First-principles data

Compound; Symmetry; System; Theory; Remark; Result; measured
ScInTe3; R3m; (11-20) slab; r²SCAN+rVV10; -; surface energy γ 0.6 J m⁻²; -
MgGa2SnN4; Pmn21; -; r²SCAN, without spin-orbit coupling, over all directions; -; me* 0.18 mₑ; -
DyFe4Be; P6/mmm; (11-20) surface; r2SCAN; -; surface energy γ 2.0 J m⁻²; -
double perovskite barium manganese tungstate; -; -; r²SCAN+U with independent particles and r²SCAN+U's gap; -; "IPA optical dielectric constant 4.91; abs. coeff. (589 nm) 0.00 per μm; photovoltaic efficiency limit for an absorber thickness of 30 nm 1.15 %"; -
SrIn2; P63/mmc; (10-12) surface; r²SCAN+rVV10; -; surface energy γ 0.8 J m⁻²; -
AgZn2InS4; I-4; -; DD-r²SCANH with spin-orbit coupling; -; minimum direct energy gap less the fundamental gap with the dielectric-dependent hybrid DD-r²SCANH 0.00 eV; -
DyPdZn; P-62m; -; r2SCAN; -; "plasma energy ħω_p (r2SCAN) 3.87 eV; r2SCAN resistivity of a square wire of width 8 nm at room temperature 43.1 μΩ cm; phonon contribution to the resistivity at 77 K (Ziman formula, r2SCAN meta-GGA) 11.36 μΩ cm; τ_Drude (300 K, r2SCAN) 6.1 fs; temperature coefficient of the phonon-limited resistivity at room temperature in r2SCAN 0.344 % per K; resistivity ratio of the least conductive to the most conductive direction at the r2SCAN level 1.86"; -
Tl2SnCl6; Fm-3m; -; HSE06; -; theoretical energy band gap 3.6 eV; -
KMgBi; P4/nmm; -; r²SCAN+rVV10; -; enthalpy of formation -0.6 eV per atom; -
LiTaTeO6; R3; -; a fit to the RPA's screening (on r²SCAN's bands); -; inverse screening length μ 1.40 Å⁻¹; -
Ga2GeSe; I-42d; -; HSE06; -; theoretical energy band gap 1.3 eV; -
A15 Nb3Bi; -; (310) slab; r2SCAN; -; surface energy γ 1.9 J m⁻²; -
neodymium oxyselenide (Nd2O2Se); P-3m1; -; HSE06+D3; 4f moments left out; magnetization M 0.0 Bohr magnetons per atom; -
Sc5Se4S; R-3m; (01-18) slab; r2SCAN; -; surface energy γ 0.8 J m⁻²; -
NbIBr3; Immm; (010) slab; r²SCAN+rVV10; -; surface energy γ 0.1 J m⁻²; -
CaRuSi2; P2_1/m; -; r2SCAN; -; magnetization M 0.0 Bohr magnetons per atom; -
LaMg4Rh2; P4_2/mnm; -; r²SCAN, with independent particles; -; "film k at 365 nm 2.83; film refractive index at 365 nm 1.53"; -
Hf3Se2; P6_3/mmc; -; vdW-DF-cx; -; "ρ 11.62 g/cc; E_hull (compound itself excluded from the hull) -2 meV per atom; DOS at EF 0.22 per eV per atom"; -
Pd5Te; C2/m; -; r2SCAN; -; "⟨ε2^inter⟩ (λ = 800–2500 nm) 47.7; mean absorption cross section per unit volume of a small sphere in water at wavelengths from 700 to 1350 nm 4.6 μm² per μm³; mean absorption cross section per unit volume of a small sphere in water at wavelengths from 400 to 700 nm 18.9 μm² per μm³"; -
EuIr2Si2; I4/mmm; (105) slab; r2SCAN; -; surface energy γ 1.6 J m⁻²; -
SrTiGeO5; P2_1/c; -; derived from AMSET without the carriers' screening of phonons (r²SCAN's bands fitted to HSE06's, with spin-orbit coupling), and from the phonons' Boltzmann equation (r²SCAN); -; maximum p-type thermoelectric figure of merit at 900 K (κL scaled from 300 K) 0.0924; -
Bi3Te; Pmmm; -; LDA; -; cell volume per atom 32 Å³/atom; -
LiHoSe2; R-3m; -; Boltzmann equation in r²SCAN; -; mean phonon Γ/ω at room temperature (r2SCAN BTE) 11.21 %; -
Y6WO12; R-3; -; r2SCAN; -; cell volume per atom 14 Å³/atom; volume 13.45 Å³/atom (diffraction)